Formula, Space group, Case, Method, Volume [Å³ per atom], experimental value
β-LiAl, "Fd-3m, no. 227", under an applied pressure of 10 GPa, r2SCAN, 13.7, -
ZrSiC2, P3m1, -, PBEsol, 13.2, -
TaVMoP3, "P-6, no. 174", -, PBE+rVV10L, 14.5, -
AgAl, P63/mmc, -, PBEsol, 16.3, AgAl (R-3m): volume 17.18 Å³/atom (diffraction)